LuCo2BGe (space group I4mm) by DFT (PBEsol) (remark: without LO-TO splitting) → highest optical phonon frequency at Γ 505 cm⁻¹
Sn2CdPbSe4 (space group No. 47), +1.12% [100]/[010] shear strain by N12 → lowest optical-branch frequency at the BZ center (negative for an imaginary mode) -56.31 cm⁻¹
SrHOBr (space group No. 186) by DFT (PBEsol) → calculated minimum direct band gap 4.390 eV
InIrBe4 (space group No. 216) by DFT-LDA → ΔEf -0.25 eV atom⁻¹
1T-PdSe2 (space group No. 164), +2% uniaxial deformation along [0001] by MACE-MPA-0 (machine-learned potential) → average volume per atom 20.7 Å³/atom; vs lab value: unstrained PdSe2 (Pbca): volume 21.20 Å³/atom (diffraction)
CuGaSeTe (space group I212121), +2.4% biaxial strain in the (100) plane, other dimensions held by r2SCAN meta-GGA (remark: without LO-TO splitting) → highest optical phonon frequency at Γ 208 cm⁻¹
Sn2CuAu2Co (space group No. 71), -0.75% uniaxial deformation along [100] by DFT (PBEsol) (remark: not the ground state) → magnetic moment 0.14 μ_B/atom
ordered In0.8Ga0.2P (space group No. 44) by optB88-vdW → reciprocal of the direction-averaged inverse hole effective mass 0.141 mₑ
Zn6MgO7 (space group No. 160) by DFT (PBEsol) → ΔEf -1.63 eV atom⁻¹
NaIBr2 (space group No. 12) by optB88-vdW → average volume per atom 37.6 Å³/atom
Au4Mn (space group No. 87) by HISS → magnetic moment 0.91 μ_B/atom; vs lab value: saturation moment per atom 0.83 μB (macroscopic magnetization)
Pt4Ti2HfSb4 (space group No. 121) by DFT (PBEsol) → bulk modulus K 132 GPa
GeS2 (space group No. 92) by DFT (PBEsol) → ε∞ (isotropic average) 6.702, isotropically averaged refractive index n(λ → ∞) 2.589, birefringence (ne − no) -0.069; vs lab value: GeS2 (amorphous): refractive index 2.2 (at 589 nm)
ZrMgN2 (space group No. 166), under biaxial strain of +1% in the (0001) plane by r2SCAN meta-GGA → average volume per atom 11.6 Å³/atom
AlCdAgSe3 (space group No. 8) by DFT (PBEsol) (remark: without LO-TO splitting) → highest optical phonon frequency at Γ 377 cm⁻¹
VAlO4 (space group No. 63) by PET-OMAD-S+D3(BJ) (machine-learned potential) → bulk modulus K 114 GPa